{"compound": "tetragonal Zr2HfN3", "space_group": "I4/mmm, tetragonal", "system": "(001) surface, film thickness 20.6 Å", "method": "DFT (PBE)", "workfunction [eV]": 2.1}
{"compound": "rhombohedral Mn3MgLi2O8", "space_group": "R-3m, rhombohedral", "method": "DFT (PBEsol)", "lattice constant a [Å]": 5.705, "c-axis length [Å]": 14.51}
{"compound": "rhombohedral Al3Ga4As7", "space_group": "R3m, rhombohedral", "method": "HSE06@PBE", "computed largest energy gap near the Fermi level [eV]": 1.607, "computed energy separation between the highest filled and lowest empty states [eV]": 1.607}
{"compound": "monoclinic ordered Mg0.5Zn0.5O", "space_group": "C2/m, monoclinic", "system": "(010) surface, film thickness 7.6 Å", "method": "DFT (PBE)", "E_surf [J/m2]": 1.7}
{"compound": "monoclinic Sb4Ga2Se6Te3", "space_group": "Cm, monoclinic", "method": "PBE+D3(BJ)", "ΔH_f [eV/atom]": -0.3}
{"compound": "cubic Au", "space_group": "Fm-3m, cubic", "system": "neutral Au self-interstitial, 27-atom simulation cell, with respect to the elemental phases", "method": "PET-OMat-S (machine-learned potential)", "remark": "doubtful: the cell, or its vacuum, may be too small for this result", "ΔE_f [eV]": 4.6}
{"compound": "IrSi2", "system": "(111) slab, thickness: approx. 10 Å", "method": "DFT (PBEsol)", "workfunction [eV]": 5.1}
{"compound": "CdZnSe2", "space_group": "P3m1", "method": "HSE06 hybrid DFT", "computed largest energy gap near the Fermi level [eV]": 1.738, "computed energy separation between the highest filled and lowest empty states [eV]": 1.738, "lab value": "CdZnSe2 (alloy, F-43m): band gap = 2.1 eV (experimental value quoted from Adachi's 2009 compilation)"}
{"compound": "MoW2S4Se2", "system": "ultrathin sheet", "method": "revTPSS", "ionisation energy [eV]": 5.6}
{"compound": "orthorhombic PdRb2Te2", "space_group": "Immm, orthorhombic", "system": "(100) surface, film thickness 7.9 Å", "method": "DFT-LDA", "mean nearest-neighbour distance [Å]": 2.883, "slab thickness between the outermost nuclei [Å]": 6.700, "minimum nearest-neighbour distance [Å]": 2.483}
{"compound": "monoclinic Zr2SnHfS8", "space_group": "P2/m, monoclinic", "method": "DFT-LDA", "remark": "doubtful: it includes the strain energy of another functional's geometry", "excess enthalpy over a mechanical mixture of P2/m HfZrS4 and P2/m SnZrS4 [meV/atom]": 17.30}
{"compound": "RhAl3", "space_group": "P4/mmm", "system": "(110) surface, 6.1 Å film", "method": "DFT (PBE)", "mean nearest-neighbour distance [Å]": 2.616, "slab thickness between the outermost nuclei [Å]": 4.182, "minimum nearest-neighbour distance [Å]": 2.545}
{"compound": "rhombohedral PtMg2Li", "space_group": "R-3m, rhombohedral", "system": "neutral Mg-on-Pt antisite, biaxial ε_∥ = +2% on (111), 32 atoms/cell", "method": "r2SCAN+rVV10", "mean density of states in a window of roughly ±0.4 eV centred on E_F [states/eV per atom]": 0.346}
{"compound": "BaSe2", "space_group": "C2/c", "method": "DFT (PBE)", "D_calc [g cm⁻³]": 4.814, "mean nearest-neighbour distance [Å]": 2.730, "lattice constant a [Å]": 9.766, "b-axis lattice constant [Å]": 4.994, "c-axis length [Å]": 9.432, "conventional unit-cell parameter β [degrees]": 117.7, "lab value": "density = 4.94 g/cm³ (ThC2 type, X-ray diffraction), a = 9.82, b = 4.929, c = 9.335 Å (powder, Guinier X-ray diffraction, on the paper's own axes)"}
{"compound": "orthorhombic NiGe", "system": "(001) surface, film thickness 11.5 Å", "method": "r2SCAN meta-GGA", "mean nearest-neighbour distance [Å]": 2.332, "slab thickness between the outermost nuclei [Å]": 10.38, "minimum nearest-neighbour distance [Å]": 2.313}
{"compound": "anti-bixbyite Mg3P2", "system": "Ge dopant on a P site (site 1 of 2), site fraction 1/16", "method": "revTPSS", "remark": "doubtful: it includes the strain energy of another functional's geometry", "ΔE_sub [eV]": 2.5}
{"compound": "orthorhombic ordered Ba0.5Sr0.5Zr0.5Ti0.5O3", "space_group": "Pmm2, orthorhombic", "method": "DFT (PBEsol)", "hole eff. mass (directional harmonic avg.) [m_e]": 1.312, "highest zone-center phonon frequency of the computed cell [1/cm]": 781.3}
{"compound": "Ga3AlP4", "space_group": "P3m1", "method": "DFT (PBEsol)", "lattice constant a [Å]": 3.838, "c-axis length [Å]": 12.64}
{"compound": "TaNb2BiO10", "space_group": "Amm2", "system": "Sn substituting for Nb (site 1 of 2), 1 in 4", "method": "DFT (PBE)", "computed largest energy gap near the Fermi level [eV]": 1.240, "computed energy separation between the highest filled and lowest empty states [eV]": 0.000}
{"compound": "rhombohedral CdGeBr6", "space_group": "R3, rhombohedral", "system": "ultrathin sheet, N = 3 layers", "method": "HSE06@PBE", "computed electronic band gap [eV]": 2.4}
{"compound": "tetragonal ordered Ta0.5Nb0.5Al3", "space_group": "P4/mmm, tetragonal", "method": "revTPSS", "mean density of states in a window of roughly ±0.4 eV centred on E_F [states/eV per atom]": 0.161}
{"compound": "wurtzite ZnS", "space_group": "P63mc, hexagonal", "system": "(10-10) surface, film thickness 9.8 Å", "method": "HSE06@PBE", "computed electronic band gap [eV]": 3.5, "lab value": "bulk ZnS (2H, P63mc): band gap = 3.91 eV (2 K, gap at Gamma)"}
{"compound": "Sb2Te3", "system": "Si dopant on a Sb site in a sheet, 25% Si doping", "method": "DFT-LDA", "remark": "doubtful", "workfunction [eV]": 4.9}
{"compound": "trigonal ordered GaSb0.25As0.75", "space_group": "P3m1, trigonal", "system": "neutral Sb vacancy, 32 atoms per supercell", "method": "DFT (PBEsol)", "average nearest-neighbor outward relaxation at the defect site [Å]": -0.161, "maximum host-atom displacement Δr_max [Å]": 0.543}
{"compound": "Y4MgZnS8", "space_group": "F-43m", "method": "rev-vdW-DF2", "ΔH_f [eV/atom]": -2.0}
{"compound": "trigonal ordered Sn0.2Si0.8C", "space_group": "P3m1, trigonal", "system": "neutral Si vacancy (site 3 of 4), 30-atom simulation cell, with respect to the elemental phases", "method": "DFT (PBE)", "ΔE_f [eV]": 7.3}
{"compound": "wurtzite AlN", "space_group": "P63mc", "system": "neutral N vacancy, 36-atom cell, Al-rich", "method": "MACE-MPA-0 (machine-learned potential)", "ΔE_f [eV]": 2.5}
{"compound": "tetragonal WSi2", "space_group": "I4/mmm, tetragonal", "system": "(110) surface, film thickness 6.9 Å", "method": "DFT (PBE)", "E_surf [J/m2]": 2.3}
{"compound": "AgGaTe2", "space_group": "I-42d", "system": "Zn substituting for Ag, 1 in 8", "method": "PBE+D3", "ΔE_sub [eV]": 0.1}
{"compound": "Fe3Co3PdPt2Ni3", "space_group": "Pm", "method": "WC", "mean density of states in a window of roughly ±0.4 eV centred on E_F [states/eV per atom]": 1.067, "spin polarisation near the Fermi level [%]": -41.56, "max. atomic spin moment m_s [μ_B]": 2.740}
{"compound": "tetragonal PbCa6Sr", "space_group": "P4/mmm, tetragonal", "system": "neutral Ca self-interstitial, 32-atom simulation cell, with respect to the elemental phases", "method": "DFT (PBE)", "remark": "doubtful: it includes the strain energy of another functional's geometry", "ΔE_f [eV]": 2.2}
{"compound": "In2O3", "space_group": "Pbcn", "system": "(010) surface, 11.2 Å film", "method": "DFT (PBE)", "ionisation energy [eV]": 6.4, "lab value": "In2O3 (Ia-3): ionisation energy = 8.15 eV"}